DFT results

According to PET-OMat-S (machine-learned potential), Ba2NiLi [R3m] has a volume of 36.6 Å³/atom.
At the r2SCAN level, Fr4ZnSb2 [R-3m, No. 166] shows a volume of 55.7 Å³/atom.
At the r2SCAN+D3(BJ)-ATM level, ZnCd2Al3Bi3Te3 [Cm, No. 8] shows a volume of 32.1 Å³/atom.
According to SevenNet-l3i5 (machine-learned potential), LaHfBiO6 [P312, No. 149] has a volume of 15.5 Å³/atom.
According to PET-OMat-S (machine-learned potential), Ti2W2C3 [Imm2, No. 44] has a volume of 11.4 Å³/atom.
At the HSE06 level, In4AlSb5 [I-4m2] shows a volume of 33.8 Å³/atom.
At the r2SCAN level, Mg2TiTaN4 [P2/m, No. 10] shows a volume of 10.1 Å³/atom.
At the r2SCAN+SOC level, orthorhombic LaTaO4 ((100) in-plane biaxial strain of -3%) shows a volume of 13.1 Å³/atom. When unstrained LaTaO4 (Cmc21) is measured, the volume is 13.72 Å³/atom (diffraction).
According to HSE06, NaSrHgBi [F-43m, No. 216] has a volume of 31.1 Å³/atom.
At the r2SCAN+D3(BJ) level, ZrPtS2Se2 [Pm, No. 6] shows a volume of 21.9 Å³/atom.
According to MACE-MPA-0 (machine-learned potential), CrPt5 [P4/mmm, No. 123] has a volume of 15.1 Å³/atom.
According to r2SCAN, BaMgSbF [P4/nmm] has a volume of 26.1 Å³/atom.